First-principles data

crystal  symmetry  functional  remark  result  measured
LiGaSiAs2Te  Cc  DFT-HSE06  -  calculated direct band gap 2.45 eV  -
Ac2BiO2  Cmce  r2SCAN+rVV10  -  calculated direct band gap 0.48 eV  -
VReS4  Pmma  DFT-HSE06  -  calculated direct band gap 1.70 eV; bandgap calculated with spin–orbit coupling (SOC) 1.05 eV  -
NdWN<sub>3</sub>  Pna2<sub>1</sub>  r2SCANh  4f levels left out  calculated direct band gap 1.88 eV; bandgap calculated with spin–orbit coupling (SOC) 1.86 eV  -
Ag(C<sub>3</sub>H<sub>4</sub>N<sub>2</sub>)<sub>2</sub>(BF<sub>4</sub>)  P-1  DFT-HSE06  -  calculated direct band gap 4.92 eV  -
LaAlN2  P21/c  DFT-HSE06  -  calculated direct band gap 3.75 eV; bandgap calculated with spin–orbit coupling (SOC) 3.59 eV; mass per unit volume 5.50 g/cm³; E<sub>hull</sub> (compound itself excluded from the hull) 59 meV/atom  -
Zn<sub>4</sub>SbPI<sub>2</sub>  I-42m  DFT-HSE06  -  calculated direct band gap 2.36 eV  -
LaGa(BO<sub>3</sub>)<sub>2</sub>  R-3  DFT-HSE06  -  calculated direct band gap 7.06 eV; bandgap calculated with spin–orbit coupling (SOC) 6.74 eV  -
Pb<sub>2</sub>TiO<sub>4</sub>  P4<sub>2</sub>/mbc  r2SCANh  -  calculated direct band gap 2.89 eV; bandgap calculated with spin–orbit coupling (SOC) 2.65 eV; mass per unit volume 7.74 g/cm³; E<sub>hull</sub> (compound itself excluded from the hull) 15 meV/atom  -
zinc orthotitanate (Zn<sub>2</sub>TiO<sub>4</sub>)  Imma  r2SCANh  -  calculated direct band gap 3.05 eV; mass per unit volume 5.37 g/cm³; E<sub>hull</sub> (compound itself excluded from the hull) 30 meV/atom  Zn2TiO4 (cubic inverse spinel, Fd-3m): optical gap 3.44 eV (direct Tauc plot, phase assigned within multiphase powder, diffuse reflectance Tauc plot); Zn2TiO4 (spinel, Fd-3m): density 5.32 g/cm³ (X-ray density)
GaAlGe<sub>2</sub>Si<sub>4</sub>Te<sub>2</sub>  P3m1  DFT-HSE06  -  calculated direct band gap 1.62 eV  -
AgCuSb2Se4  P21/c  DFT-HSE06  -  calculated direct band gap 1.41 eV  -
Rb<sub>2</sub>SnSiTe<sub>4</sub>  P2<sub>1</sub>/c  DFT-HSE06  -  calculated direct band gap 1.84 eV  -
aluminum monotelluride (AlTe)  R3m  DFT-HSE06  -  calculated direct band gap 2.43 eV; bandgap calculated with spin–orbit coupling (SOC) 1.39 eV  -
AgNO3  R3c  HSE06+D3  -  calculated direct band gap 4.01 eV; mass per unit volume 4.34 g/cm³; E<sub>hull</sub> (compound itself excluded from the hull) -84 meV/atom  AgNO3 (Pbca): density 4.35 g/cm³ (298 K)
BeAl2SnP4  I-4  DFT-HSE06  -  calculated direct band gap 2.16 eV; bandgap calculated with spin–orbit coupling (SOC) 1.88 eV  -
BaSr<sub>3</sub>Zn<sub>4</sub>Sn<sub>19</sub>  R3c  DFT-HSE06  -  calculated direct band gap 0.63 eV  -
LiCaBr<sub>3</sub>Cl<sub>2</sub>  P2<sub>1</sub>  HSEsol  -  calculated direct band gap 2.77 eV; bandgap calculated with spin–orbit coupling (SOC) 2.74 eV; mass per unit volume 2.89 g/cm³; E<sub>hull</sub> (compound itself excluded from the hull) 53 meV/atom  -
LiAgIn<sub>2</sub>Te<sub>4</sub>  P222<sub>1</sub>  DFT-HSE06  -  calculated direct band gap 1.57 eV  -
Y<sub>2</sub>ZrO<sub>5</sub>  Cmcm  DFT-HSE06  -  calculated direct band gap 5.95 eV; bandgap calculated with spin–orbit coupling (SOC) 5.85 eV  -
LaMg<sub>5</sub>Sb<sub>9</sub>Se<sub>9</sub>S<sub>11</sub>  P1  DFT-HSE06  -  calculated direct band gap 2.25 eV; bandgap calculated with spin–orbit coupling (SOC) 2.00 eV  -
TmHO  P-43m  DFT-HSE06  4f levels left out  calculated direct band gap 4.15 eV; bandgap calculated with spin–orbit coupling (SOC) 4.12 eV  -
Cs<sub>4</sub>CdGa<sub>12</sub>Sb<sub>6</sub>P<sub>4</sub>  Cm  DFT-HSE06  -  calculated direct band gap 0.87 eV  -
Be<sub>3</sub>SiAs<sub>2</sub>Te<sub>2</sub>  P-4m2  DFT-HSE06  -  calculated direct band gap 1.48 eV; bandgap calculated with spin–orbit coupling (SOC) 1.21 eV  -
Cs<sub>5</sub>SnP<sub>3</sub>  P2<sub>1</sub>/c  r2SCAN+rVV10  -  calculated direct band gap 1.17 eV  -
ruthenium ditelluride (RuTe<sub>2</sub>)  Pa-3  DFT-HSE06  -  calculated direct band gap 1.02 eV  -
ordered Ga<sub>0.5</sub>Al<sub>0.5</sub>Sb  I-42d  DFT-HSE06  -  calculated direct band gap 1.58 eV  -
K<sub>2</sub>ZnV<sub>2</sub>O<sub>7</sub>  P-42<sub>1</sub>m  DFT-HSE06  -  calculated direct band gap 4.87 eV  -
B<sub>6</sub>TeO<sub>12</sub>  R-3  DFT-HSE06  -  calculated direct band gap 5.76 eV  -
Sn3GeS4  R3  HSEsol  -  calculated direct band gap 1.73 eV; bandgap calculated with spin–orbit coupling (SOC) 1.64 eV; mass per unit volume 5.05 g/cm³; E<sub>hull</sub> (compound itself excluded from the hull) 25 meV/atom  Ge0.25Sn0.75S (Pnma): smallest direct gap 1.31 eV (nanostructure, diffuse reflectance), band gap 1.27 eV (nanostructure, diffuse reflectance)
Cs2SnCl4  I4/mmm  DFT-HSE06  -  calculated direct band gap 1.97 eV  -
TlTaW<sub>2</sub>Se<sub>6</sub>  P-62m  DFT-HSE06  -  calculated direct band gap 1.53 eV  -